Calculated properties

Ti-Mo compound TiMo7 (space group P4/mmm, No. 123), (001) biaxial strain, ε = -3%
functional: DFT (r2SCAN)
remark: without LO-TO splitting
maximum zone-center phonon frequency (no LO-TO splitting): 323 cm-1

CsTaF6 (space group Fm-3m)
functional: PBEsol+D3(BJ)-ATM
remark: without LO-TO splitting
maximum zone-center phonon frequency (no LO-TO splitting): 683 cm-1

RbNaSb2S4 (space group C2)
functional: SG4
remark: without LO-TO splitting
maximum zone-center phonon frequency (no LO-TO splitting): 330 cm-1

Cu-Al compound Cu3Al (space group Imm2, No. 44)
functional: DFT-PBEsol
remark: without LO-TO splitting
maximum zone-center phonon frequency (no LO-TO splitting): 317 cm-1

zinc telluride (ZnTe) (space group R3m, No. 160)
functional: DFT-PBEsol
remark: without LO-TO splitting
maximum zone-center phonon frequency (no LO-TO splitting): 199 cm-1
experimental value: ZnTe (F-43m): highest zone-centre phonon 176.8 cm⁻¹ (inelastic neutron scattering at room temperature)

barium ruthenium hydride (Ba2RuH6) (space group Fm-3m, No. 225)
functional: PET-OMAD-S (machine-learned potential)
remark: without LO-TO splitting
maximum zone-center phonon frequency (no LO-TO splitting): 1722 cm-1

SnSi4C5 (space group I-4m2, No. 119)
functional: GFN1-xTB (tight binding)
remark: without LO-TO splitting
maximum zone-center phonon frequency (no LO-TO splitting): 791 cm-1

Sc-Hf-Cu compound Sc2HfCu (space group P4/mmm, No. 123), uniaxial [001] strain of +1%
functional: hybrid DFT (HSE06)
remark: without LO-TO splitting
maximum zone-center phonon frequency (no LO-TO splitting): 179 cm-1

rhombohedral InSe, P = 3 GPa
functional: r2SCAN+D3(BJ)
remark: without LO-TO splitting
maximum zone-center phonon frequency (no LO-TO splitting): 242 cm-1
experimental value: InSe (gamma (layered), R3m) at ambient pressure: highest zone-centre phonon 227 cm⁻¹ (Raman)

Ag2Al2S3Se (space group C2, No. 5)
functional: MACE-MPA-0+D3(BJ) (machine-learned potential)
remark: without LO-TO splitting
maximum zone-center phonon frequency (no LO-TO splitting): 435 cm-1

HfSn3SSe7 (space group P3m1, No. 156)
functional: PET-OMat-S+D3(BJ) (machine-learned potential)
remark: without LO-TO splitting
maximum zone-center phonon frequency (no LO-TO splitting): 307 cm-1

K2AgF3 (space group Immm)
functional: DFT (r2SCAN)
remark: without LO-TO splitting
maximum zone-center phonon frequency (no LO-TO splitting): 251 cm-1

copper zinc arsenide (CuZnAs) (space group P6_3mc, No. 186), (11-20)-plane biaxial strain: +2.4%, cell clamped out of plane
functional: DFT (r2SCAN)
remark: without LO-TO splitting
maximum zone-center phonon frequency (no LO-TO splitting): 216 cm-1

Zr-Ti-Ta-Mo compound ZrTiTa4Mo6 (space group C2/m, No. 12)
functional: DFT-PBEsol
remark: without LO-TO splitting
maximum zone-center phonon frequency (no LO-TO splitting): 255 cm-1

MgZn3Se3Te (space group R3m, No. 160)
functional: DFT-PBEsol
remark: without LO-TO splitting
maximum zone-center phonon frequency (no LO-TO splitting): 287 cm-1

GdSH (space group P6_3/mmc, No. 194)
functional: DFT (r2SCAN)
remark: without LO-TO splitting
maximum zone-center phonon frequency (no LO-TO splitting): 1167 cm-1